First-principles data

compound & symmetry & case & theory & remark & result & experiment \\
\hline
K2NiF4-type Sr$_{2}$RuO$_{4}$ & - & (1 0 0) surface plane, film thickness 3.8 Å & HISS+SOC & doubtful & calculated minimum vertical band gap 2.498 eV & - \\
KCl$_{3}$ & P-1 & (0 0 1) surface plane, film thickness 15.2 Å & mTASK & - & calculated minimum vertical band gap 3.503 eV & - \\
Pb$_{4}$SnS$_{5}$ & I4/m & (1 0 0) surface plane, film thickness 13.9 Å & HSE06 & - & calculated minimum vertical band gap 0.701 eV & - \\
Cs$_{2}$AgCl$_{7}$ & I4/mmm & (0 1 0) surface plane, film thickness 7.6 Å & PBEsol+D3(BJ) & - & calculated minimum vertical band gap 0.864 eV & - \\
Cu2SiS3 & Fdd2 & (010) surface, 5.5 Å film & HSE06 & - & calculated minimum vertical band gap 1.655 eV & bulk Cu2SiS3 (Cc): band gap 2.56 eV (powder) \\
BeAg2I4(101) surface & I-42m, No. 121 & thickness t = 5.6 Å & PBEsol & - & calculated minimum vertical band gap 2.944 eV & - \\
InBP$_{2}$ & P3m1 & (11-20) surface plane, film thickness 9.0 Å & PBEsol & - & calculated minimum vertical band gap 0.679 eV & - \\
Cs$_{2}$TiF$_{6}$ & Fm-3m & - & HISS+SOC & - & calculated minimum vertical band gap 8.457 eV & - \\
Pb3SSe2 & P-3m1 & (11-20) surface, 8.5 Å film & LAK & - & calculated minimum vertical band gap 1.695 eV & - \\
Be$_{2}$Zn$_{3}$SSe$_{4}$ & I-4m2 & (1 0 0) surface plane, film thickness 5.7 Å & r2SCAN+rVV10 & - & calculated minimum vertical band gap 2.644 eV & - \\
K2Hg2AsSb & P3m1 & (11-20) surface, 9.3 Å film & vdW-DF3-opt2 & - & calculated minimum vertical band gap 0.725 eV & - \\
ZrTi$_{2}$Sn$_{2}$S$_{10}$ & C2/m & - & HSE06+D3(BJ) & - & calculated minimum vertical band gap 1.543 eV; harmonic average of the effective mass of holes over crystal directions 0.839 mₑ & - \\